MnIr2 (Immm) by r2SCAN => total magnetic moment per atom 0.0 μ_B/atom
perovskite calcium hafnium sulfide, gap: HSE06, wavelength: 365, pitch: 164, height: 292 by an index that was given by hand (remark: with an index that was given by hand) => metalens zone efficiency at 365 nm 15 %, n (film, λ = 365 nm) 3.30, film extinction coefficient at 365 nm 0.60
Lu2O2(O2) (C2/m) by Boltzmann equation in r2SCAN => wave-like tunneling fraction of the lattice thermal conductivity at 300 K from the Boltzmann transport equation with r2SCAN 0.75 %, anisotropy factor κ_lat(max)/κ_lat(min) at T = 300 K from the BTE with the r2SCAN meta-GGA 1.25, smallest principal value of the lattice thermal conductivity tensor at 300 K calculated with the r²SCAN functional 18.1 W/(m·K), r2SCAN BTE mode-averaged phonon linewidth normalized by frequency at 300 K 1.12 %, r2SCAN BTE lattice thermal conductivity at 300 K, averaged over x, y and z 20.81 W/(m·K)
Sr3Cu4Sb4 (C2/m) by linear response in r2SCAN => electron-phonon coupling constant λ (r2SCAN) 0.15
BeGa2O4 (P2_1/m) by r2SCAN => total magnetic moment per atom 0.0 μ_B/atom
beta-indium monoselenide by r2SCAN+rVV10 => aa component of the lattice thermal conductivity tensor at 300 K (BTE with r2SCAN force constants) 10.45 W/(m·K), BTE-calculated b-direction phonon thermal conductivity κph at 300 K in r2SCAN 10.45 W/(m·K), lattice thermal conductivity κL in the c direction at 300 K from the phonon BTE with the r2SCAN functional 1.38 W/(m·K), mean free path above which phonons carry half of the heat at 300 K (Boltzmann transport, r²SCAN) 73.2 nm, r2SCAN-BTE orientationally averaged lattice thermal conductivity at 300 K in the isotopically pure limit 7.56 W/(m·K), τ_4ph⁻¹/τ_tot⁻¹ for heat-carrying modes (r2SCAN-BTE, T = 300 K) 16.5 %; vs experiment: InSe (γ, R3m): thermal conductivity 8.5 W/(m K) (in the basal plane), thermal conductivity 0.76 W/(m K) (along c)
Ruddlesden-Popper Sr4Fe3O10 by r2SCAN => E_form -2.4 eV atom⁻¹
ScSbSe3 (P2_1/m) by r2SCAN+D4 => V/N 26 Å³/atom
ordered MgSiAs0.5P1.5 (C2), (30-1) face by r2SCAN => specific surface energy 0.9 J m-2
ZrTe4 (P4/mcc) by r2SCAN => V/N 33 Å³/atom
Mn3Fe2Si3 (P6_3/mcm) by r2SCAN+DMFT at 600 K with a fixed double counting => light transmittance τv (metal film, thickness 10 nm, DMFT) 30 %, paramagnetic gap from the DMFT optics calculation 0.0 eV, optical spectral weight ratio SW_DMFT/SW_band (0.5 eV cutoff) 104 %, α_DMFT(λ = 5000 nm) 22.9 per μm, DMFT reflectance at 5000 nm 81 %, DMFT solar absorptance of a flat surface 48 %
Ca2TeI2 (R-3m) by HSE06+D3 => theoretical band-gap energy 3.3 eV
pyroxene-type BiGaO3 by strained cells' levels (r2SCAN, without spin-orbit coupling) => deformation potential Ξ of the conduction band 1.4 eV
Cu2Te3 (C2/m) by rev-vdW-DF2 => E_form 0.0 eV atom⁻¹
tetragonal TlS (I4/mcm) by r2SCAN+rVV10 => V/N 26 Å³/atom; vs experiment: volume 25.76 Å³/atom (diffraction)
Mg2AlAsN4 (Pmn2_1), (120) face by r2SCAN => specific surface energy 1.6 J m-2